Simulation summary

Formula  Space group  lab value  Functional  Bulk modulus [GPa]
C14 Cr2Ti  -  bulk modulus = 159 GPa (C14)  PET-OMat, Reuss's bound at 300 K, on a structure that the potential relaxed and DFT didn't  189
A-lanthanum sesquioxide  -  bulk modulus = 113 GPa (A-type hexagonal)  BEEF-vdW, Reuss's bound, as under hydrostatic pressure  105
δ-tungsten monocarbide  -  bulk modulus = 411.8 GPa (powder, synchrotron XRD in a diamond anvil cell to 50 GPa)  revPBE  377
1T-titanium(IV) selenide  #164  -  r2SCANh, Reuss's bound, as under hydrostatic pressure  19
alpha-diarsenic tritelluride  -  bulk modulus = 24 GPa (powder, high-pressure X-ray diffraction)  rVV10  28
Be3Al2Si6O18  P6/mcc  bulk modulus = 176 GPa (beryl, single crystal, 298 K, adiabatic)  r²SCAN  186
LiCrGe2O6  P21/c  -  HSE06+D3  116
Mo2N  I41/amd  Mo2N (phase not stated): bulk modulus = 301 GPa  r2SCAN+rVV10  326